Simulation summary

InAlSe2 (R-3m) / hybrid DFT (HSE06) (remark: doubtful: it includes the strain energy of another functional's geometry) / ΔEf -0.68 eV/atom
Au3In (Pmmn, no. 59), ε_biax = +0.75% in the (001) plane / DFT (r2SCAN) (remark: doubtful) / ΔE vs. the undeformed cell 1.067 meV atom⁻¹
Ta2W3 (R-3m), -4.5% uniaxial strain along [0001] / hybrid DFT (HSE06) / near-Fermi-level density of states (DOS, window half-width ≈ 0.2 eV) 0.449 states/eV per atom
CoPd5 (P-6m2, no. 187) / DFT-PBEsol / average volume per atom 14.0 Å³/atom
CaGa2Te4 (P-42m) / MS2 (remark: doubtful: it includes the strain energy of another functional's geometry) / ΔEf -0.58 eV/atom
Pt2Au3 (I4/mmm, no. 139) / MACE-MPA-0 (machine-learned potential) / average volume per atom 17.0 Å³/atom
L10 PtFe (P4/mmm, no. 123), ε_biax = +0.8% in the (001) plane / MEAM (force field) (remark: not the ground state) / average volume per atom 13.4 Å³/atom [observed: unstrained PtFe (P4/mmm): volume = 13.80 Å³/atom (diffraction)]
TiNiAl6 (C2, no. 5), under uniaxial strain of -2.4% in the [100] direction / DFT-PBEsol / average volume per atom 14.6 Å³/atom
RuN3O3I (P63mc, no. 186), with the lattice vectors of RuN3O3Br / DD-RSH-CAM+SOC / calculated minimum direct band gap 2.985 eV
V2Ni3 (I4/mmm, no. 139) / MACE-MPA-0 (machine-learned potential) / softest optical mode frequency at q = 0 (negative if unstable) 106.2 cm-1
PbN3Br (P21/m, no. 11), with the lattice vectors of PbN3Cl / DFT-PBEsol / 50th-percentile optical transition energy 4.989 eV
CaCoNiGe2 (I-4m2, no. 119) / DFT-PBEsol / lattice parameter a 3.963 Å / lattice constant c 10.12 Å / density 6.331 g/cm3 / mean nearest-neighbour distance 2.479 Å / shortest bond length from Ca to its first coordination sphere 3.095 Å / longest Ca–X distance (X = first-shell neighbor) 3.213 Å
hexagonal Mn3Sn (P63/mmc, no. 194) / BEEF-vdW / near-Fermi-level density of states (DOS, window half-width ≈ 0.2 eV) 0.805 states/eV per atom / spin polarisation in the vicinity of the Fermi level -38.29 % / largest on-site spin moment 3.113 Bohr magnetons [observed: ordered moment = 2.54 μB (single crystal, for Mn, single-crystal neutron diffraction at 300 K)]
Pd5Bi (Cmme, no. 67) / DFT-PBEsol / softest optical mode frequency at q = 0 (negative if unstable) 51.63 cm-1
Co2AgCu2 (I4mm, no. 107) / PET-OMat-S (machine-learned potential) / C44 73.04 GPa / Hill-averaged Poisson ratio 0.334 / vL (polycrystal) 4.714 km s⁻¹ / shear sound speed (polycrystalline) 2.355 km s⁻¹ / θD from elastic constants 337.5 K
ZrTiFe2Ir2Si2 (P-4m2, no. 115) / PET-OMat-S (machine-learned potential) / softest optical mode frequency at q = 0 (negative if unstable) 86.13 cm-1
PdCu (Pmmn, no. 59) / r2SCAN+rVV10 (remark: doubtful: the average over energy may be far from the value at the Fermi level itself, and can even change the other way) / near-Fermi-level density of states (DOS, window half-width ≈ 0.2 eV) 0.534 states/eV per atom
Sc2CrPt9 (P4/mmm, no. 123) / vdW-DF2 (remark: doubtful: it includes the strain energy of another functional's geometry) / ΔEf -0.65 eV/atom
La2Pd4Al3Si (P-4m2, no. 115), ε_biax = +1.6% in the (100) plane / r2SCAN+SOC / ΔE vs. the undeformed cell 5.010 meV atom⁻¹ / average in-plane stress (tensile positive) 2.701 GPa
CS14 (R-3m, no. 166) / r2SCAN-L / effective mass of electrons 0.74 m0
Nb8Au (I4/mmm, no. 139), ε_biax = -2% in the (001) plane / DFT-PBEsol / average volume per atom 17.2 Å³/atom
MnFe2Al (P4/mmm, no. 123) / hybrid DFT (HSE06) (remark: doubtful) / average volume per atom 13.9 Å³/atom
BFO (BiFeO3) (R-3c, no. 167) / PET-OMat-S (machine-learned potential) / average volume per atom 12.3 Å³/atom [observed: BiFeO3 (R3c): volume = 12.48 Å³/atom (diffraction)]
MgPd5Cd2 (I4/mmm, no. 139) / DFT-PBEsol / compression modulus 144 GPa
Zr8Co2N (C2/m, no. 12) / SevenNet-0 (machine-learned potential) / ΔEf -0.45 eV/atom
carbon dioxide (CO2) (Cmce, no. 64) / r2SCAN+rVV10 (remark: without LO-TO splitting) / top zone-centre optical mode 2387 cm-1 [observed: CO2 (alpha-CO2 (cubic), Pa-3): highest zone-centre phonon = 2344 cm⁻¹ (film, 65 K, infrared transmission spectroscopy)]
C12H8AgN5O3 (C2, no. 5), 1 GPa / DFT (LDA) / effective mass of electrons 2.28 m0
Mg3Pd4Ga2 (P-3m1), +1.2% biaxial strain in the (0001) plane / MACE-MPA-0 (machine-learned potential) / average volume per atom 16.1 Å³/atom
In2Ga2AsSb3 (R-3m, no. 166) / DFT (r2SCAN) / G_VRH 26.00 GPa / VRH Young's modulus 68.31 GPa / C11 96.41 GPa / C12 38.47 GPa / C13 48.12 GPa / C33 87.19 GPa
FeB-type TiSi (Pnma), +3.6% shear strain between [001] and [100] / DFT (LDA) / near-Fermi-level density of states (DOS, window half-width ≈ 0.2 eV) 0.326 states/eV per atom
Mg2Zn3Se2O3 (P1, no. 1), with the lattice vectors of Mg2Zn3S2O3 / DFT (r2SCAN) / effective mass of electrons 0.21 m0
SnCd4S3Se2 (R3m, no. 160) / PET-OMAD-S (machine-learned potential) / average volume per atom 27.4 Å³/atom